Q: What does r2SCANh give for rhombohedral ZrSnO₃ [R3̄, no. 148]?
A: The mean atomic volume is 18.2 A^3/atom.

Task: estimate the DFT-r2SCAN result for tetragonal Li₃MgHf₈Zr₄N₁₆ [I4/mmm, no. 139] (anion: N).
Answer: hydrolysis reaction energy ΔE for NH₃ generation -1.66 eV per H₂O

Q: What does Boltzmann equation in PET-MAD, on a structure that the potential relaxed and DFT didn't give for rhombohedral GaGe₂SbTe₆ [R3, no. 146] (temperature: 300)?
A: The relative coherence contribution to the lattice thermal conductivity at 300 K (BTE, machine-learned potential) is 14.00 %, the fractional four-phonon scattering rate Γ_4/Γ_tot of heat-carrying phonons at 300 K from the Boltzmann transport equation (BTE) using an ML interatomic potential is 7.0 %, the Λ_50 at 300 K (phonon BTE, MLIP) is 36.7 nm, the 300 K lattice thermal conductivity (LTC) along a from the Peierls–Boltzmann equation using a machine-learned potential is 1.23 W/m-K, the MLIP-based phonon thermal conductivity in the b direction at 300 K from Boltzmann transport theory is 1.23 W/m-K and the κ_ph ∥ c (300 K, BTE, ML potential) is 0.64 W/m-K.

Q: What does r2SCAN+rVV10 give for rhombohedral AlSiTe [R3̄m, no. 166]?
A: The mean atomic volume is 27.1 A^3/atom.

Task: estimate the DFT-r2SCAN result for tetragonal ScFePt₂(212) surface [P4/mmm, no. 123].
Answer: E_surf 1.81 J m-2

Q: What does DFT-HSE06 give for rocksalt MgS (temperature: 300)?
A: The HSE06 lattice thermal conductivity κ_lat in the c direction at 300 K from the phonon Boltzmann equation is 15.73 W/m-K.

Task: estimate the DFT-r2SCAN result for hexagonal Li₂O₂ [P6̄, no. 174].
Answer: static dielectric constant ε_0 9.2

Task: estimate the DFT-HSE06 result for trigonal LiSr₆CoTa₄O₁₈ [P3̄, no. 147].
Answer: computed VBM–CBM gap 4.48 eV

Q: What does DFT-r2SCAN give for orthorhombic Pd₄O₂BrCl₃ [Imm2, no. 44]?
A: The D_calc is 5.28 g cm⁻³, the decomposition energy (negative if stable) is 32 meV per atom and the E_coh is 3.30 eV per atom.

Measurements on BaMoO4 (I41/a) find a band gap of 4.43 eV (Urbach fit of absorption edge).
Q: What does DD-r2SCANH with spin-orbit coupling give for scheelite-type BaMoO4 [I41/a]?
A: The computed VBM–CBM gap is 7.05 eV.

Q: What does DFT-PBEsol give for tetragonal LaZnSi₃ [I4mm, no. 107]?
A: The ΔH_f is -0.36 eV per atom.

Q: What does DFT-r2SCAN give for rhombohedral YSc₂ZrTiN₅ [R3m, no. 160]?
A: The magnetic moment per atom is 0.00 μ_B/atom.

Task: estimate the HSE06+D3 result for orthorhombic GaTeCl [Pnnm, no. 58].
Answer: computed VBM–CBM gap 3.02 eV

Task: estimate the r2SCAN+rVV10 result for the (0001) surface of Nb2In2CS2 [R-3m].
Answer: E_surf 0.38 J m-2

Task: estimate the r2SCAN+rVV10 result for Sn2Se3 [Pnma].
Answer: D_calc 5.84 g cm⁻³, decomposition energy (negative if stable) 6 meV per atom and E_coh 3.46 eV per atom

Task: estimate the DFT-r2SCAN result for HfTi5N6 [C2/m].
Answer: lowest principal value of ρ_e-ph at 300 K from the r2SCAN functional 22.16 micro-ohm cm

Task: estimate the phonons at Γ and the response to a field (r2SCAN) result for GeO2 [Pa-3] (temperature: 300, bands: hse06, carriers: electrons, doping: 19).
Answer: low-frequency dielectric constant used as input to AMSET 17.8 and effective polar optical phonon energy 78 meV

Task: estimate the GW (G0W0@r2SCAN) result for hexagonal NaBaP [P6̄2m, no. 189].
Answer: computed VBM–CBM gap 1.81 eV

Q: What does DFT-r2SCAN give for rhombohedral KYHf₃CN₄ [R3m, no. 160]?
A: The computed VBM–CBM gap is 0.88 eV.

Q: What does optB86b-vdW give for CsPrCuTe3 [Cmcm]?
A: The mean atomic volume is 35.7 A^3/atom.

Task: estimate the PBEsol, for the best-conducting or the mean polarisation result for monoclinic Ti₂O₂N [C2/m, no. 12] (wavelength: 555, thickness: 200).
Answer: lowest plasmon excitation energy (polarization-averaged or polarized along the best-conducting direction) 1.84 eV

Q: What does DFT-HSE06 give for orthorhombic BeB₂C₂ [Pmmn, no. 59]?
A: The mean atomic volume is 7.7 A^3/atom.

Q: What does DFT-r2SCAN give for Nb4MoGaAl2 [I4/mcm]?
A: The decomposition energy (negative if stable) is 53 meV per atom and the D(E_F) is 0.81 per eV per atom.

Q: What does linear response in r2SCAN give for ScMoBC [Cmcm]?
A: The electron-phonon coupling constant λ (r2SCAN) is 0.28.

Task: estimate the r2SCANh result for CdTiMoO6 [P3].
Answer: magnetic moment per atom 0.00 μ_B/atom

Q: What does DFT-r2SCAN give for Zn2BeO3 [Imm2] (temperature: 300)?
A: The lattice thermal conductivity along the c axis at 300 K (BTE, r2SCAN) is 20.68 W/m-K.

Task: estimate the DFT-r2SCAN result for monoclinic Bi₂FeScO₆ [P2₁, no. 4].
Answer: bulk modulus B_0 87 GPa

Task: estimate the r2SCAN+rVV10 result for beta-Mg₃As₂.
Answer: modulus of rigidity (G) 28 GPa and Young's modulus (Y) 73 GPa

Q: What does DFT-HSE06 give for monoclinic CsVSe₂ [C2/c, no. 15]?
A: The computed E_g (direct) is 1.10 eV.

Task: estimate the DFT-r2SCAN result for the (001) surface of Cs2ZnPb [P42/m].
Answer: E_surf 0.12 J m-2

Q: What does AMSET without the carriers' screening of phonons (r2SCAN's bands fitted to HSE06's, with spin-orbit coupling) give for monoclinic TlCu₂VTe₄ [Cc, no. 9] (temperature: 600, bands: hse06, carriers: holes, doping: 19)?
A: The hole mobility at 600 K (AMSET) is 10 cm2/V·s, the μ_h (AMSET, 600 K, second-best axis) is 12 cm2/V·s, the relative contribution of polar optical phonons to hole scattering in the pure crystal at 600 K is 96 %, the 1/τ_POP (holes, pure crystal, 600 K) is 184.8 per ps, the hole drift mobility μ computed using AMSET at a carrier density of 10¹⁹ cm⁻³ and 600 K is 9 cm2/V·s and the electrical conductivity σ computed with AMSET for 10¹⁹ cm⁻³ hole doping at 600 K is 15 S/cm.

Q: What does DFT-r2SCAN give for orthorhombic Cd₂InAsS₂(010) surface [Pmn2₁, no. 31]?
A: The E_surf is 0.43 J m-2.